Calculated properties

Calculations on AlRbSi in P$\bar{6}$m2, #187 with PET-MAD-S 1.6 (machine-learned potential) yield a bulk modulus of 36 GPa.
With BEEF-vdW, we obtain for Rh$_{3}$Hf$_{2}$Y in P4/mmm, #123 a lowest optical phonon at the zone centre (negative if imaginary) of 53.05 cm⁻¹.
Calculations on PbSnBaO$_{3}$ in Cc, #9 with BEEF-vdW yield a volume of 22.9 Å³/atom.
Calculations on MoZrTaS$_{6}$ in P3m1, #156 with r2SCAN+D3(BJ) yield a formation energy of -1.27 eV/atom.
Calculations on Pb3SnS4 in P4/mmm with HSE06 yield a calculated band gap of 0.26 eV.
Calculations on Ge5HfN8 in R-3m with PBEsol yield an electron effective mass of 0.17 m_e.
Calculations on Heusler InAu$_{2}$Hf with r²SCAN yield a resistivity at 300 K of 19.8 μΩ cm.
With TPSS, we obtain for GaCo$_{2}$Al in Fm$\bar{3}$m, #225 a density of states within about 0.2 eV of the Fermi level of 0.558 states/eV per atom and a mean Fermi velocity of 2.746 10⁵ m/s.
With LC-ωPBE, we obtain for Ca3CdO4 in Cmmm a calculated band gap of 9.59 eV.
Calculations on Al$_{3}$MgBa in I$\bar{4}$m2, #119 (uniaxially strained by +1% along [100]) with HSE06 yield a lowest optical phonon at the zone centre (negative if imaginary) of 109.8 cm⁻¹.
Calculations on MgCuRhSc in F$\bar{4}$3m, #216 with PET-OMAD-S (machine-learned potential) yield a bulk modulus of 108 GPa.
With r²SCAN, we obtain for Pd$_{4}$La$_{2}$Mg$_{3}$Li in C222, #21 a volume of 21.0 Å³/atom.
As measured, CdSbS2Br (C2/m) has a volume of 24.56 Å³/atom (293 K, diffraction). With MACE-MPA-0 (machine-learned potential), we obtain for CdSbS$_{2}$Br in C2/m, #12 a volume of 26.4 Å³/atom.
Calculations on Al$_{4}$NP$_{2}$As in Pmm2, #25 (uniaxially strained by -1% along [001]) with PET-MAD-S 1.6 (machine-learned potential) yield a volume of 17.9 Å³/atom.
Calculations on AlPSiS in P3m1 with DD-RSH-CAM yield a calculated band gap of 2.10 eV.
Calculations on KSbO$_{2}$ in C2/c, #15 with PBEsol yield a highest zone-centre vibration of the computed cell of 585.1 cm⁻¹.
Calculations on GaB$_{2}$P$_{2}$Sb in P3m1, #156 with SevenNet-l3i5 (machine-learned potential) yield an elastic constant C44 of 54.45 GPa, a Poisson's ratio (Hill average) of 0.242, a Vickers hardness (empirical estimate) of 8.302 GPa, a longitudinal speed of sound in a polycrystal of 5.902 km/s, a transverse speed of sound in a polycrystal of 3.442 km/s and an elastic Debye temperature of 447.4 K.
With r²SCAN, we obtain for Pt2Mo-type Ni$_{2}$V in Immm, #71 (uniaxially strained by +3% along [001]) a longest distance from Ni to its first shell of neighbours of 2.589 Å and a mean transverse strain of -0.851 %.
With r²SCAN, we obtain for PdCo$_{2}$Mn in P4mm, #99 a density of states within about 0.2 eV of the Fermi level of 0.695 states/eV per atom, a mean Fermi velocity of 3.158 10⁵ m/s, a spin polarisation near the Fermi level of -62.30 % and a largest spin moment on one atom of 3.852 μB.
Calculations on Ni$_{4}$CdSc in F$\bar{4}$3m, #216 (uniaxially strained by +1% along [001]) with PBEsol (remark: without LO-TO splitting) yield a highest zone-center phonon of 352 cm-1.
With TM, we obtain for VGaO$_{4}$ in Cmcm, #63 a volume of 11.5 Å³/atom.
Calculations on CuPt$_{2}$Hf in I4/mmm, #139 with SevenNet-0 (machine-learned potential) yield a bulk modulus of 216 GPa.
With PBEsol, we obtain for ZnAgPt$_{2}$ in P4/mmm, #123 (under 6 GPa pressure) a density of states within about 0.2 eV of the Fermi level of 0.320 states/eV per atom.
Calculations on VRu2Zn in P4/mmm with r²SCAN (remark: without LO-TO splitting) yield a highest zone-center phonon of 272 cm-1.